[HSE06] Br2O2Pb4S (space group C2/m): calculated band gap = 2.41 eV
[PBEsol] Al5AsInN5 (space group Cm): calculated band gap = 0.00 eV
[HSE12] IrSiTi (space group Pnma): calculated band gap = 0.00 eV
[r2SCAN+rVV10] MnW4 (space group I4/m): calculated band gap = 0.00 eV
[LDA] OSc2Zr (10-10) surface (space group P6_3/mmc), film 13.6 angstroms in thickness: calculated band gap = 0.00 eV
[revTPSS] Ga2LaY (space group I4/mmm): calculated band gap = 0.00 eV
[evGW@r2SCAN] BaBF5 (space group Amm2): calculated band gap = 11.94 eV
[HSE06] HfTiCu (space group I4mm), (110) surface, 8.6 Å film: calculated band gap = 0.00 eV
[r2SCAN+D3(BJ)-ATM] Bi3InSe6 (space group Cmc2_1): calculated band gap = 1.26 eV [observed: Bi1.5In0.5Se3 (alloy, R-3m): band gap 0.6 eV (film, optical)]
[HISS+SOC] Pt4S5Se5Zr (space group Cm), sheet, N = 2 layers: calculated band gap = 1.53 eV
[HSE06] BiBr4Cl2InRb2 (space group P1): calculated band gap = 2.34 eV
[r2SCAN] Ag3GaPd4 (100) surface (space group I4/mmm), film 10.4 angstroms in thickness: calculated band gap = 0.00 eV
[r2SCAN] CaLuO4Y (space group Cmc2_1): calculated band gap = 3.54 eV
[r2SCAN+rVV10] MnS2 (space group P-3m1), sheet, N = 2 layers: calculated band gap = 0.48 eV [observed: bulk MnS2 (Pa-3): band gap 2.0 eV (approximate value quoted from Zhou et al.)]
[HSE06] Ba3LaMg4 (space group P4/mmm): calculated band gap = 0.00 eV
[PBEsol] LaCo2SiP (space group I4mm), (100) surface, 7.9 Å film: calculated band gap = 0.00 eV